Within AM05, Ni3Ti-type HfPd3 is found to have an energy of formation of -0.91 eV per atom. In the lab, it shows a formation enthalpy of -354 kJ/mol (powder, direct synthesis calorimetry).
Within r2SCAN+D3, monoclinic B2S3 is found to have an energy of formation of -0.48 eV per atom. In experiments on it, the formation enthalpy is -60.3 kcal/mol (298.15 K, crystalline).
Al3U [Pm-3m, no. 221] was studied in HSEsol (remark: in its own antiferromagnetic order), where its net moment equals 0.00 μB per atom.
Within rev-vdW-DF2, Zn3In2S6 [P3m1] is found to have an energy of formation of -0.68 eV per atom.
orthorhombic FeHoO3 was studied in RPBE (remark: in its own antiferromagnetic order; 4f moments left out), where its net moment equals 0.00 μB per atom. In experiments on it, the saturation moment per atom is 0.0082 μB (orthoferrite, in a saturating field, weak ferromagnetic moment of canted antiferromagnet).
NbAu2 [P6/mmm] was studied in B3LYP, where its energy of formation equals -0.11 eV per atom.
Within DFT-LDA, CeRu2Si2 [I4/mmm, no. 139] is found to have an elastic constant C33 of 252 GPa, an elastic constant C44 of 76.4 GPa and an elastic constant C66 of 123 GPa. Measurements on it find a C33 of 121.5 GPa (tetragonal ThCr2Si2-type, 300 K, elastic constants reported in earlier work).
zero-dimensional perovskite Cs4PbBr6 [R-3c] was studied in r2SCAN0 (remark: the highest polar mode's), where its TO phonon at Γ equals 103 cm⁻¹.